Simulation summary

## Cu3Ti2Hf (P-3m1, #164)
DFT-PBEsol results
remark: without LO-TO splitting
top zone-centre optical mode: 225 1/cm

## PtSnTiSe6 (P3m1, #156), (0001) plane strained biaxially by +2.4%
r²SCAN+D3(BJ) results
remark: without LO-TO splitting
top zone-centre optical mode: 262 1/cm

## Mo4NbSi (Amm2, #38), +2% [001] uniaxial strain
DFT-PBEsol results
DOS near EF (about ±0.2 eV): 0.808 states/eV per atom
elastic strain energy: 4.085 meV atom⁻¹
uniaxial stress σ (positive in tension): 4.365 GPa

## Ba2AsI (R-3m, #166)
hybrid DFT (HSE06) results
calculated Eg: 1.90 eV

## AlGa2NP2 (P3m1, #156), (0001) plane strained biaxially by +2%
DFT (r2SCAN) results
mean atomic volume: 17.7 A^3/atom

## Al2CuSe3Br (Cm, #8)
LDA+U results
orientationally averaged electronic relative permittivity εr,∞: 5.872
directionally averaged long-wavelength refractive index: 2.423

## Ni4Ru2PtIrSi4 (I4mm, #107)
DFT-PBEsol results
calculated Eg: 0.00 eV

## V2C (P-31m)
PET-OMAD-S (machine-learned potential) results
remark: without LO-TO splitting
top zone-centre optical mode: 710 1/cm

## Pt2Ru4NbTa (I4/mmm, #139)
hybrid DFT (HSE06) results
remark: without LO-TO splitting
top zone-centre optical mode: 255 1/cm

## NbRhIr2 (P4/mmm)
PET-OMAD-S (machine-learned potential) results
second-order elastic constant C44: 209.2 GPa
Poisson's ratio from the Hill-averaged bulk and shear moduli: 0.239
polycrystalline longitudinal elastic wave velocity vl: 5.535 km s⁻¹
polycrystalline shear wave velocity: 3.240 km s⁻¹
Debye temperature from elastic wave velocities: 438.5 K

## Ni2Zn3Y (Cmmm, #65)
PET-OMat-S (machine-learned potential) results
bulk modulus B0: 105 GPa

## In2C (P6_3/mmc, #194)
DFT (r2SCAN) results
remark: without LO-TO splitting
top zone-centre optical mode: 465 1/cm

## SnZrO4 (C2/m, #12)
PET-OMat-S+D3(BJ) (machine-learned potential) results
largest normal-mode wavenumber at the simulation cell's Brillouin-zone center: 833.5 1/cm
mixing energy relative to SnO2 and ZrO2 in the C2/m structure: -13.90 meV atom⁻¹

## Mg2Hg2Se3Te (P-4m2, #115), (100) plane strained biaxially by -1.6%
DFT (r2SCAN) results
elastic strain energy: 3.280 meV atom⁻¹
average in-plane stress (tensile positive): -1.116 GPa

## SnPb5S2Te4 (Pm, #6), (100) plane strained biaxially by -3.6%
DFT (r2SCAN) results
largest Pb–ligand distance in the first coordination shell: 3.561 Å
ε⊥ (normal to the (100) plane): 5.088 %

## HfSi2C3 (P3m1)
MS0 results
mean atomic volume: 12.1 A^3/atom

## AuNiSn (P4/nmm)
DFT (r2SCAN) results
mass density: 11.99 g cm⁻³
average nearest-neighbour interatomic distance: 2.676 Å
length of lattice vector a: 4.081 Å
c-axis length: 6.228 Å
mean Au-site bond distance (CN = 9): 2.782 Å

## Ir3RhIn4 (Im-3m)
hybrid DFT (HSE06) results
formation energy per atom: -0.31 eV/atom

## GeCl3 (R-3, #148)
optB88-vdW results
calculated Eg: 3.09 eV

## CdAg2GeSe2Te2 (C2, #5)
hybrid DFT (HSE06) results
calculated Eg: 0.73 eV

## KSeAsS (Cc, #9)
hybrid DFT (HSE06) results
bulk modulus B0: 11 GPa

## Zn3Be2S4Se (I-4m2, #119)
AM05 results
mean atomic volume: 17.8 A^3/atom

## ScZrV2P2 (I4mm)
DFT-PBEsol results
second-order elastic constant C33: 332.4 GPa
second-order elastic constant C44: 103.4 GPa
Poisson's ratio from the Hill-averaged bulk and shear moduli: 0.252
polycrystalline longitudinal elastic wave velocity vl: 7.392 km s⁻¹
polycrystalline shear wave velocity: 4.256 km s⁻¹
Debye temperature from elastic wave velocities: 571.4 K

## LaScPt2Zn (I-4m2), +3% biaxial strain in the (001) plane, other dimensions held
HSEsol results
calculated Eg: 0.00 eV

## In2ZnGeN4 (I-42m, #121)
DFT (r2SCAN) results
remark: doubtful
lattice thermal conductivity in the c direction at 300 K: 39.45 W/(m K)

## InNaS2 (P-3m1, #164)
TASK results
effective mass of electrons: 0.59 m0

## MgSbS2Br (C2/m, #12)
SCAN results
formation energy per atom: -1.05 eV/atom

## In4Bi (P-3m1), -0.8% uniaxial strain along [1-100]
DFT (r2SCAN) results
softest optical mode frequency at q = 0 (negative if unstable): 14.66 1/cm

## V2GeN (P63/mmc)
WC results
DOS near EF (about ±0.2 eV): 0.868 states/eV per atom

## RbHgScF6 (P312), +1.2% uniaxial strain along [11-20]
DFT (r2SCAN) results
mean atomic volume: 19.2 A^3/atom

## TaTiHf2N (P4/mmm, #123)
MS-PBEl results
mean atomic volume: 16.3 A^3/atom

## ZrS2 (R-3m), +1% biaxial strain in the (0001) plane
rVV10 results
remark: without LO-TO splitting
top zone-centre optical mode: 324 1/cm
lab value: unstrained ZrS2 (1T trigonal (phase I), P-3m1): highest zone-centre phonon = 332.7 cm⁻¹ (powder, Raman scattering)